- ordered LiTa0.5Nb0.5O3 (Amm2, #38): PBEsol unit-cell edge length a 5.625 Å, b-axis lattice constant 6.562 Å, cell parameter along the c axis 7.526 Å, density ρ 4.587 g/cc, ⟨d_NN⟩ 1.895 Å, shortest interatomic contact 1.775 Å
- W2Ba3O9 (R-3c, #167), substitutional Pb impurity at the Ba site, site fraction 1/6: LDA unit-cell edge length a 10.02 Å, cell parameter along the c axis 13.70 Å, ⟨d⟩ from the doped site to its 12 NNs 2.888 Å, lattice volume change on a per-atom basis -0.413 %
- ordered PdSe0.5S1.5 (Pc, #7): PBEsol unit-cell edge length a 7.415 Å, b-axis lattice constant 5.533 Å, cell parameter along the c axis 5.623 Å, density ρ 5.587 g/cc, ⟨d_NN⟩ 2.218 Å, β angle of the conventional unit cell 90.63 degrees
- ordered Cs0.25Rb0.75H (Pm-3m, #221): PBEsol unit-cell edge length a 6.030 Å
- PbBaSSe (R3m, #160): PBE unit-cell edge length a 4.502 Å, cell parameter along the c axis 21.87 Å
- ScHf3 (P63/mmc), Y substituting for Sc, 1 in 6: PBE unit-cell edge length a 6.463 Å, cell parameter along the c axis 5.071 Å, ⟨d⟩ from the doped site to its 12 NNs 3.226 Å, lattice volume change on a per-atom basis 1.210 %
- tetragonal ZrO2, substitutional F impurity at the O site, site fraction 1/16: PBEsol unit-cell edge length a 3.607 Å, cell parameter along the c axis 5.141 Å, ⟨d⟩ from the doped site to its 2 NNs 2.168 Å, lattice volume change on a per-atom basis 0.436 %
- NdS (Fm-3m): PBEsol unit-cell edge length a 5.674 Å [experiment: a = 5.715 Å (diffraction)]
- ordered Sc0.5Al0.5N (R-3m, #166), substitutional C impurity at the N site, site fraction 1/14: PBE unit-cell edge length a 3.073 Å, cell parameter along the c axis 14.81 Å, ⟨d⟩ from the doped site to its 6 NNs 2.174 Å, lattice volume change on a per-atom basis 0.947 %
- Ti2Ag (I4/mmm): LDA unit-cell edge length a 2.838 Å, cell parameter along the c axis 11.91 Å [experiment: a = 2.95 Å (MoSi2 type (C11b))]
- Li2MgTl (Fm-3m), Zn substituting for Tl, 12.5% Zn: PBEsol unit-cell edge length a 6.631 Å, ⟨d⟩ from the doped site to its 8 NNs 2.829 Å, lattice volume change on a per-atom basis -1.647 %
- IrBaSrO4 (I4mm, #107): PBEsol unit-cell edge length a 3.952 Å, cell parameter along the c axis 12.96 Å, density ρ 7.894 g/cc, ⟨d_NN⟩ 2.162 Å, average distance between Ir and its 6 nearest neighbours 2.009 Å
- TaGaC2 (R3m, #160): PBE unit-cell edge length a 3.441 Å, cell parameter along the c axis 16.24 Å
- ordered Mg0.5Cd0.5S0.5Se0.5 (Pmm2, #25): PBEsol unit-cell edge length a 4.163 Å, b-axis lattice constant 4.170 Å, cell parameter along the c axis 5.826 Å
- MgAg3 (I4/mmm), Cu substituting for Mg, 1 in 8: PBEsol unit-cell edge length a 4.050 Å, cell parameter along the c axis 8.163 Å, ⟨d⟩ from the doped site to its 12 NNs 2.831 Å, lattice volume change on a per-atom basis -1.204 %
- ScTaC2 (R-3m), Ti substituting for Ta, 1 in 7: PBEsol unit-cell edge length a 3.169 Å, cell parameter along the c axis 15.75 Å, ⟨d⟩ from the doped site to its 6 NNs 2.201 Å, lattice volume change on a per-atom basis -0.454 %
- AgAlS2 (P3m1), P substituting for S (6-fold site), 12.5% P: PBEsol unit-cell edge length a 3.493 Å, cell parameter along the c axis 6.805 Å, ⟨d⟩ from the doped site to its 6 NNs 2.475 Å, lattice volume change on a per-atom basis 0.384 %
- ordered AlTe0.25Se0.5S0.25 (P3m1, #156), substitutional Sn impurity at the Al site (site 4 of 4), doped with 25% tin, biaxially strained by +0.75% in the ordered crystal's own (0001) plane: PBE+D3(BJ) unit-cell edge length a 3.799 Å, cell parameter along the c axis 16.33 Å, ⟨d⟩ from the doped site to its 4 NNs 2.695 Å, lattice volume change on a per-atom basis 0.525 %
- LaAu3SiAl (P2/m, #10): PBE unit-cell edge length a 5.401 Å, b-axis lattice constant 4.465 Å, cell parameter along the c axis 5.625 Å, density ρ 10.83 g/cc, ⟨d_NN⟩ 2.791 Å, average distance between Si and its 8 nearest neighbours 2.746 Å
- PbSiGe2 (P3m1, #156): PBEsol unit-cell edge length a 4.170 Å, cell parameter along the c axis 6.921 Å
- FeS (P4/nmm): rev-vdW-DF2 unit-cell edge length a 3.571 Å, cell parameter along the c axis 4.974 Å [experiment: a = 3.679, c = 5.032 Å (tetragonal P4/nmm, single crystal, 300 K, X-ray diffraction)]
- In8CoLa2 (P4/mmm, #123): r2SCAN unit-cell edge length a 4.679 Å, cell parameter along the c axis 12.45 Å
- Ga2CdSe4 (C2, #5), substitutional Si impurity at the Ga site (site 2 of 2), doped with 25% silicon and biaxially strained by +1.5% in the (110) plane: PBE unit-cell edge length a 8.262 Å, b-axis lattice constant 11.14 Å, cell parameter along the c axis 5.910 Å, ⟨d⟩ from the doped site to its 4 NNs 2.387 Å, lattice volume change on a per-atom basis 0.421 %
- ordered Hf0.5Zr0.5GeO4 (I-4, #82): PBEsol unit-cell edge length a 4.860 Å, cell parameter along the c axis 10.51 Å, density ρ 7.264 g/cc, ⟨d_NN⟩ 1.839 Å, average distance between Ge and its 4 nearest neighbours 1.781 Å
- W3MoS6Se2 (Cm): PBE+D3(BJ) unit-cell edge length a 12.37 Å, b-axis lattice constant 3.187 Å, cell parameter along the c axis 11.03 Å
- PbInCo3S2 (R-3m, #166): PBEsol unit-cell edge length a 5.294 Å, cell parameter along the c axis 13.47 Å
- Co2SbAsSe2 (P2_1, #4): PBEsol unit-cell edge length a 5.808 Å, b-axis lattice constant 5.811 Å, cell parameter along the c axis 5.817 Å, density ρ 7.993 g/cc, ⟨d_NN⟩ 2.382 Å, β angle of the conventional unit cell 91.01 degrees
- ordered Cd0.8Hg0.2S (R3m, #160): PBE unit-cell edge length a 4.206 Å, cell parameter along the c axis 51.45 Å, density ρ 5.122 g/cc, ⟨d_NN⟩ 2.572 Å, shortest interatomic contact 2.570 Å [experiment: Cd0.8Hg0.2S (phase not stated): density 5.492 g/cm³ (orthorhombic, X-ray density from lattice parameters)]
- NiPd2PtSi4 (Pm, #6), substitutional Au impurity at the Pd site (next to 2 Pd, 2 Pt and 6 Si), doped with 25% gold: PBEsol unit-cell edge length a 5.478 Å, b-axis lattice constant 3.522 Å, cell parameter along the c axis 5.906 Å, ⟨d⟩ from the doped site to its 10 NNs 2.710 Å, lattice volume change on a per-atom basis 1.865 %
- ordered Hg0.5Mg0.5Se (P3m1, #156): r2SCAN unit-cell edge length a 4.300 Å, cell parameter along the c axis 6.973 Å
- dhcp Co (P6_3/mmc, #194): PBEsol unit-cell edge length a 2.451 Å, cell parameter along the c axis 7.952 Å, density ρ 9.460 g/cc, ⟨d_NN⟩ 2.440 Å, shortest interatomic contact 2.440 Å [experiment: Co (α, hexagonal, P63/mmc): density 8.9 g/cm³]
- CuNaSe (P4/nmm, #129): r2SCAN unit-cell edge length a 4.049 Å, cell parameter along the c axis 6.810 Å [experiment: a = 4.1, c = 6.82 Å (diffraction)]